Simulation summary

| formula | symmetry | experiment | theory | hydrostatic bulk modulus [GPa] |
|---|---|---|---|---|
| Sc6AgTe2 | P-62m | - | r2SCAN | 74.4 |
| Ba3Bi2Te2S4 | R-3m | - | r2SCAN+rVV10 | 35.7 |
| C5H6O4Zn | P2/c | - | r2SCAN+rVV10 | 17.7 |
| LaGaO3 | Imma | LaGaO3 (Pnma): bulk modulus = 172 GPa (isothermal equation of state from diffraction to 2.2 GPa) | r2SCAN | 186 |